Simulation summary

With DFT-r2SCAN, we obtain for TiGa₃ in #221 an average volume per atom of 15.4 Å³ per atom. In the lab, TiGa3 (I4/mmm) shows a volume of 15.67 Å³/atom (diffraction).